the Ta-Ti-W compound TaTiW₂ (Pmmm) was studied in PBEsol, where its transverse speed of sound in a polycrystal equals 2.141 km/s and its elastic Debye temperature equals 284.5 K.
Within r2SCAN+rVV10, SnWS₂Se₂ (P3m1) (remark: doubtful: it includes the strain energy of another functional's geometry) is found to have a formation energy of -0.4 eV per atom.
Within WC, dhcp Pd (P6₃/mmc) (remark: doubtful: it includes the strain energy of another functional's geometry) is found to have an energy relative to the I4/mmm structure of -28.98 meV/atom.
CuGaS₂ (copper gallium sulfide) (P4/mmm) (under uniaxial strain of +3% in the [001] direction) was studied in CHGNet 0.3.0 (machine-learned potential), where its volume equals 17 Å³ per atom. In the lab, unstrained CuGaS2 (I-42d) shows a volume of 18.72 Å³/atom (diffraction).
Within PBE, PtNi₂Si₆ (platinum nickel silicide) (P3̄m1) is found to have a volume of 15 Å³ per atom.
Within LDA, TiSi (Cmmm) (+1% uniaxial strain along [100]) (remark: without LO-TO splitting) is found to have a highest zone-center phonon of 370 cm⁻¹.
Tb₂MnCo₁₁P₇ (terbium manganese cobalt phosphide) (Pm) was studied in PBE, where its formation energy equals -0.8 eV per atom.
the Ag-Sn compound Ag₃Sn (Pm3̄m) was studied in LDA, where its density equals 10.45 g/cm³, its mean distance to the nearest neighbour equals 2.918 Å, its lattice constant a equals 4.126 Å and its mean distance from the Sn site to its 12 nearest neighbours equals 2.918 Å. Measurements on Ag3Sn (Pmmn) find a density of 9.83 g/cm³ (aged filings).
GaAlAsSb (Pmm2) (under biaxial strain of -3% in the (001) plane) was studied in SevenNet-0+D3(BJ) (machine-learned potential), where its volume equals 25 Å³ per atom.
MgH2 (Fm-3m) was studied in PBE, where its volume equals 9 Å³ per atom. Measurements on MgH2 (P42/mnm) find a volume of 10.27 Å³/atom (diffraction).
Ge2Bi2Te5 (Cm) (-2% biaxial strain in the (010) plane) was studied in PBEsol, where its longest distance from Te to its first shell of neighbours equals 3.173 Å and its strain normal to the (010) plane equals 0.153 %.
wurtzite BN (under biaxial strain of -1% in the (101̄0) plane) was studied in PET-OMAD-S (machine-learned potential), where its energy relative to the unstrained cell equals 3.618 meV/atom and its mean in-plane stress, positive in tension equals -10.15 GPa.